formula, space group, case, method, remark, result, observed
FeMg3O4, Pm-3m, -, PBEsol+SOC, not the ground state, net magnetization 0.0 μB per atom, -
Al3CuRh2, P3m1, -, PBEsol, -, lowest optical phonon frequency at Γ (imaginary shown as negative) 71.67 cm⁻¹; ρph(300 K) in the ab plane 16.79 μΩ-cm; c-axis resistivity due to electron-phonon scattering at 300 K 60.19 μΩ-cm; total EPC strength λ 0.364; electron mean free path λ (300 K) 5.995 nm, -
Li3Tl, Fm-3m, "biaxially strained by +1% in the (111) plane, cell otherwise fixed", SCAN, -, D(E) averaged from about 0.2 eV below to about 0.2 eV above EF 0.366 states/eV per atom; average electron speed at the Fermi level 8.965 10⁵ m/s; E(ε) − E(0) 0.636 meV atom⁻¹; ⟨σ∥⟩ (tension positive) 0.672 GPa, -
SSb2Se2, C2/m, -, SCAN+rVV10, doubtful: the gap is so narrow that the bands may be crossed or inverted, computed band gap Eg 0.1 eV, "SSb2Se2 (alloy, Pnma): band gap = 1.25 eV (nanostructure, optical absorption)"
AuCsKP, P21/m, -, r2SCAN+D3(BJ)-ATM, doubtful, average electronic part of the relative permittivity 6.260; direction-averaged n(0) 2.502, -
In4SSe, C2/m, "+2% biaxial strain in the (001) plane, other dimensions held", PET-OMAD-S (machine-learned potential), -, lowest optical phonon frequency at Γ (imaginary shown as negative) 37.40 cm⁻¹, -
Au4Zn3, I4/mmm, -, PBEsol, -, D(E) averaged from about 0.2 eV below to about 0.2 eV above EF 0.293 states/eV per atom, -
Sc2Rh2Zn, Immm, -, PBEsol, -, bulk resistivity at room temperature 22 μΩ-cm, -
BiCuO2, C2/m, -, r2SCAN, without LO-TO splitting, highest phonon wavenumber at q = 0 (without LO–TO splitting) 662 cm⁻¹, -
Co2CuHf, P4/mmm, -, LDA, -, ΔEf -0.3 eV/atom, -
Cu2Sb-type AlGeMn, -, -, PBEsol, -, lowest optical phonon frequency at Γ (imaginary shown as negative) -60.08 cm⁻¹, -
BaCsF6FrSr, F-43m, -, MS1, -, computed band gap Eg 6.3 eV, -